DFT results

Task: estimate the PBEsol result for NaRaIrH6 in F-43m.
Answer: calculated energy band gap 3.13 eV

Task: estimate the LDA result for the (100) facet of CaNiGe in P4/nmm, #129 (12.4 Å film).
Answer: calculated energy band gap 0.00 eV

Task: estimate the HSEsol result for SrCaGe in F$\bar{4}$3m, #216.
Answer: calculated energy band gap 0.89 eV

Q: What does r2SCAN give for the (100) facet of barium trisulfide (BaS$_{3}$) in Aea2, #41 (10.3 Å film)?
A: The calculated energy band gap is 1.41 eV.
As measured, BaS3 (P-421m) has an optical gap of 2.6 eV (give or take 0.1, at room temperature, from a Tauc plot of transmittance, on a polycrystalline film).

Q: What does HSE06 give for diindium sulfide (In$_{2}$S) in P31m, #157?
A: The calculated energy band gap is 0.00 eV.

Task: estimate the HSE06 result for VNi$_{2}$Al in Fm$\bar{3}$m, #225.
Answer: calculated energy band gap 0.00 eV
Measurements on it find a band gap of 0 eV (Heusler, a metal, no gap).

Task: estimate the HSE06 result for the (110) facet of ZrCd in P4/nmm, #129 (8.7 Å film).
Answer: calculated energy band gap 0.00 eV

Q: What does HSE06 give for the (11-20) surface of 1T-PdSe2 in P-3m1 (5.6 Å film)?
A: The calculated energy band gap is 0.00 eV.
When bulk PdSe2 (Pbca) is measured, the band gap is 0.4 eV (powder, resistivity).